DFT results

monoclinic ZrTiTeSe2S in P2/m was studied in HSE06+D3(BJ), where its theoretical VBM–CBM gap equals 0.0 eV.
A (100)-oriented slab of AgAl (t_film ≈ 9 Å, surface ∥ parent {110}_cubic, outermost Al → In) was studied in r2SCAN meta-GGA, where its theoretical VBM–CBM gap equals 0.0 eV.
A 2D sheet of monoclinic NbWS3Se in P21/m (1-layer slab) was studied in DFT-LDA, where its theoretical VBM–CBM gap equals 0.0 eV.
Within HSE06 hybrid DFT, the (001) surface of TaPt in Pmma (5.0 Å film) is found to have a theoretical VBM–CBM gap of 0.0 eV. In the lab, bulk TaPt (phase not stated) shows a band gap of 0 eV (a metal, no gap).
The (101) surface of ThAsS in P4/nmm (3.6 Å film) was studied in r2SCAN meta-GGA, where its theoretical VBM–CBM gap equals 0.0 eV.
Within HSE06 hybrid DFT, the (110) surface of Ti2WRu in P4/mmm (8.7 Å film) is found to have a theoretical VBM–CBM gap of 0.0 eV.
Within MS0, a (100)-oriented slab of Sc3SiSe (roughly 15 angstroms thick, using the ordered phase's crystallographic axes, outermost scandium atoms replaced by yttrium) is found to have a theoretical VBM–CBM gap of 0.0 eV.
hexagonal AlB5N6 in P-62m was studied in evGW0@r2SCAN, where its theoretical VBM–CBM gap equals 5.8 eV.
The (010) face of triclinic LiC2HO2 in P-1 (4.7 Å thin film) was studied in N12, where its theoretical VBM–CBM gap equals 3.3 eV.
Within HISS, a 2D sheet of monoclinic LiCrBr4 in P2/m (layer count 2) is found to have a theoretical VBM–CBM gap of 2.9 eV.
The (110) face of orthorhombic V3Mo in Cmcm (14.6 Å thin film) was studied in r2SCAN+D3(BJ)-ATM, where its theoretical VBM–CBM gap equals 0.0 eV.
The (110) face of tetragonal CaSc4Zn5 in P4/mmm (9.5 Å thin film) was studied in HSE06 hybrid DFT, where its theoretical VBM–CBM gap equals 0.0 eV.
Fe5PtPd3Ni in P4mm was studied in r2SCAN+rVV10, where its theoretical VBM–CBM gap equals 0.0 eV.
The (010) face of orthorhombic LaYPt2 in Amm2 (3.8 Å thin film) was studied in HSE06 hybrid DFT, where its theoretical VBM–CBM gap equals 0.0 eV.
Within HISS, the (100) face of tetragonal Ag4Cu3 in I4mm (4.2 Å thin film) is found to have a theoretical VBM–CBM gap of 0.0 eV.
The (100) face of tetragonal CsNa2CuS2 in I4/mmm (7.4 Å thin film) was studied in HSE06 hybrid DFT (remark: doubtful: the cells may differ in a second way, such as a distortion that only some of them made, so their differences needn't come from the stated change), where its theoretical VBM–CBM gap equals 2.4 eV.
A 2D sheet of monoclinic In4Se3S in P2/m (layer count 2) was studied in DFT-LDA, where its theoretical VBM–CBM gap equals 1.0 eV.
Within rev-vdW-DF2, tetragonal TaRhCoZn in I-4m2 is found to have a theoretical VBM–CBM gap of 0.0 eV.
The (100) face of tetragonal In3Ga2Sb5 in I-4m2 (9.0 Å thin film) was studied in DFT (PBEsol), where its theoretical VBM–CBM gap equals 0.4 eV.
A 2D sheet of rhombohedral ScGeBiTe4 in R3m (1-layer slab) was studied in MGGAC, where its theoretical VBM–CBM gap equals 1.2 eV.
Within HSE06 hybrid DFT, tetragonal RuNi2Cu2Al5 in P4/mmm is found to have a theoretical VBM–CBM gap of 0.0 eV.
CdI2-type SnSe2 was studied in HSEsol, where its theoretical VBM–CBM gap equals 1.2 eV. Experimentally, it has a band gap of 1.0 eV (CdI2 type (C6), indirect).
Within r2SCAN meta-GGA, the (001) face of orthorhombic In2HfO5 in Cmcm (16.1 Å thin film) is found to have a theoretical VBM–CBM gap of 2.7 eV.
Within vdW-DF2, tetragonal VRuGa in I4mm is found to have a theoretical VBM–CBM gap of 0.0 eV.
The (10-10) face of hexagonal TiIrP in P-62m (10.7 Å thin film) was studied in HSE06 hybrid DFT, where its theoretical VBM–CBM gap equals 0.0 eV.
Within HSE06 hybrid DFT, monoclinic MgZn3C4N8 in C2 is found to have a theoretical VBM–CBM gap of 4.9 eV.
Within HSE06 hybrid DFT, the (100) face of orthorhombic In4GaN5 in Imm2 (6.9 Å thin film) is found to have a theoretical VBM–CBM gap of 1.5 eV. Experimentally, Ga0.2In0.8N (alloy, P63mc) has a band gap of 0.98 eV (film, 10 K, photoluminescence).
Within HSE06+D3, a 2D sheet of monoclinic Ag2CdP2S6 in C2/c (layer count 2) is found to have a theoretical VBM–CBM gap of 3.1 eV. In experiments on bulk Ag2CdP2S6 (C2/c), the band gap is 2.49 eV (298 K, diffuse reflectance).
Within r2SCAN+SOC, the (110) surface of V2Pt3 in I4/mmm (5.7 Å film) is found to have a theoretical VBM–CBM gap of 0.0 eV.
Within DFT (PBEsol), orthorhombic Al3In2P2Sb3 in Imm2 is found to have a theoretical VBM–CBM gap of 0.7 eV.
The (11-20) face of rhombohedral Co2MoSi3 in R3m (3.8 Å thin film) was studied in HSE06 hybrid DFT, where its theoretical VBM–CBM gap equals 0.0 eV.
The (110) surface of Mg3ZnAl in C2/m (16.7 Å film) was studied in HISS, where its theoretical VBM–CBM gap equals 0.0 eV.